With rVV10, we obtain for MnPtS<sub>4</sub> (P2/m) (remark: not the ground state) a formation enthalpy of -0.6 eV atom⁻¹.
Calculations on Fe<sub>6</sub>Ta<sub>3</sub>ZrHf<sub>2</sub> (Cmmm) with PBEsol+SOC yield a magnetic moment per atom of 0.3 μB/atom.
Calculations on MoZrN (P4/nmm) with HSE06 yield a formation enthalpy of -1.2 eV atom⁻¹.
Calculations on Zr3TiP2S4 (Pm) with vdW-DF2 yield an electronic density of states near the Fermi level (within about 0.2 eV) of 0.543 states/eV per atom.
Calculations on Zn<sub>2</sub>In<sub>2</sub>MgSr (P-3m1) (on the lattice of SrMgAg2Zn2) with r²SCAN+rVV10 yield an electronic density of states near the Fermi level (within about 0.2 eV) of 0.323 states/eV per atom.
With HSE06, we obtain for Zr<sub>3</sub>As (Pm-3n) a computed energy band gap of 0.0 eV.
With HSE06, we obtain for SnIn<sub>4</sub> (C2/m) (+1.5% biaxial strain in the (001) plane) an electronic density of states near the Fermi level (within about 0.2 eV) of 0.421 states/eV per atom and an average in-plane stress (tensile positive) of 1.175 GPa.
Calculations on Se (I4/mmm) with rev-vdW-DF2 (remark: doubtful) yield a mean nearest-neighbour distance of 2.241 Å and an average first-shell bond length around the Se site of 2.241 Å.
With r2SCAN, we obtain for alpha-quartz SiO<sub>2</sub> (P3<sub>2</sub>21) (at 4 GPa) a computed min. direct gap of 7.125 eV. As measured, SiO2 (P42/mnm) at ambient pressure has an optical gap of 8.75 eV (single crystal, 290 K, optical absorption threshold).
Calculations on CaPbHf2O6 (Imm2) (+3% biaxial strain in the (100) plane) with PBEsol (remark: without LO-TO splitting) yield a highest optical phonon frequency at Γ of 763 cm-1.
With r2SCAN, we obtain for In<sub>3</sub>Ni<sub>2</sub>Sr (P6/mmm) a formation enthalpy of -0.3 eV atom⁻¹.
With r2SCAN, we obtain for AlGaAu<sub>2</sub>O<sub>4</sub> (Pmma) (remark: doubtful) an average κ<sub>L</sub> at room temperature of 21.85 W/(m·K) and a mean phonon thermal conductivity κ<sub>ph</sub> at room temperature, excluding phonon-isotope scattering of 21.95 W/(m·K).
With PBEsol+D3, we obtain for Al<sub>2</sub>TeSe (R3m) (remark: without LO-TO splitting) a highest optical phonon frequency at Γ of 459 cm-1.
Calculations on WZnBa<sub>2</sub>O<sub>6</sub> (Fm-3m) with LDA (remark: doubtful: it includes the strain energy of another functional's geometry) yield a formation enthalpy of -2.8 eV atom⁻¹.
Calculations on Ni<sub>2</sub>Ge (P6<sub>3</sub>/mmc) (-2% biaxial strain in the (0001) plane) with LDA yield an atomic volume of 11 A^3/atom.
Calculations on ZnBaO<sub>2</sub> (P3<sub>1</sub>21) (-3% uniaxial strain along [1-100]) with HSE06 yield a computed min. direct gap of 3.932 eV, a strain energy of 4.512 meV per atom and a uniaxial tensile stress (negative in compression) of -2.851 GPa.